First-principles data

LDA gives MoTiSi$_4$ (F222, No. 22) a calculated electronic band gap of 0.00 eV. PBE+D3(BJ) predicts that ordered GaP$_{0.2}$As$_{0.8}$ (R3m, No. 160) has a calculated electronic band gap of 0.62 eV. Experiment gives GaP0.2As0.8 (alloy, F-43m) a band gap of 1.62 eV (300 K). PBEsol gives AlYO$_3$ (R3m, No. 160) a calculated electronic band gap of 2.60 eV. r²SCAN gives PbSi$_4$C$_5$ (R3m, No. 160) (-1.2% biaxial strain in the (0001) plane) a calculated electronic band gap of 0.53 eV. HSE06 gives KS (P63/mmc) a calculated electronic band gap of 2.71 eV. LDA predicts that Tl$_3$PBr$_6$ (Fm$\bar{3}$m, No. 225) has a calculated electronic band gap of 0.00 eV. GW (G0W0 from LDA) gives rutile (TiO$_2$) (+3% uniaxial strain along [001]) a calculated electronic band gap of 3.10 eV. When unstrained TiO2 (rutile, P42/mnm) is measured, the band gap is 3.03 eV. r²SCAN gives WSnS$_3$Se (P3m1, No. 156) a calculated electronic band gap of 0.00 eV. HSE03 predicts that a sheet of SnGeSb$_4$Te$_8$ (remark: doubtful: the k-points may have missed a band edge, or a crossing of bands) has a calculated electronic band gap of 0.68 eV. GW (G0W0 from PBEsol) predicts that RbPbI2Br (Pmmm) has a calculated electronic band gap of 2.92 eV. PBE0@PBE gives Sr2AlNbO6 (P4/mmm) (-0.8% biaxial strain in the (001) plane) a calculated electronic band gap of 3.18 eV. PBE0@PBE predicts that cubic ZnTe has a calculated electronic band gap of 2.79 eV. Experiment gives ZnTe (F-43m) a band gap of 2.26 eV (298 K). GW (G0W0 from PBE) predicts that ordered In$_{0.5}$Al$_{0.5}$P (P$\bar{4}$m2, No. 115) (+1% biaxial strain in the (001) plane, other dimensions held) has a calculated electronic band gap of 2.14 eV. As measured, In0.5Al0.5P (alloy, F-43m) has a smallest direct gap of 2.69 eV (film, 5 K). r²SCAN predicts that a sheet of CdZnCl4 (+0.5% biaxial strain in its plane) has a calculated electronic band gap of 4.70 eV. PBEsol predicts that CuCo$_2$Ru (Imm2, No. 44) (-3% uniaxial strain along [010]) has a calculated electronic band gap of 0.00 eV. HSE06@PBE predicts that PbZrSr$_2$O$_6$ (P4/mmm, No. 123) has a calculated electronic band gap of 3.15 eV. GW (G0W0 from PBE) gives h-BN (P6$_3$/mmc, No. 194) (-1% uniaxial strain along [11-20]) a calculated electronic band gap of 5.12 eV. Experiment gives unstrained BN (hexagonal, P63/mmc) a band gap of 6.4 eV (approximate). LDA predicts that Re$_4$KRbAs$_4$ (C2/m, No. 12) (+0.5% biaxial strain in the (010) plane) has a calculated electronic band gap of 0.00 eV. r²SCAN predicts that TiFeH2 (Cmmm) (started as Cmmm) has a calculated electronic band gap of 0.00 eV. LDA gives ordered RbTa$_{0.5}$Nb$_{0.5}$O$_{3}$ (Fm-3m, cubic) a calculated electronic band gap of 1.62 eV. GW (G0W0 from PBE) predicts that ordered SnS$_{0.5}$Se$_{1.5}$ (P3m1, No. 156) (at 6 GPa) has a calculated electronic band gap of 0.31 eV. HSE06 gives zinc-blende GaN (F-43m) a calculated electronic band gap of 3.05 eV. In the lab, it shows a band gap of 3.3 eV (zincblende, 0 K, direct). PBE gives ordered Sn$_{0.375}$Si$_{0.625}$ (P$\bar{4}$3m, No. 215) a calculated electronic band gap of 0.52 eV. PBE0 predicts that VYO$_4$ (Cmmm, No. 65) (at 7.5 GPa) has a calculated electronic band gap of 2.75 eV. In the lab, VYO4 (I41/amd) at ambient pressure shows a band gap of 3.8 eV.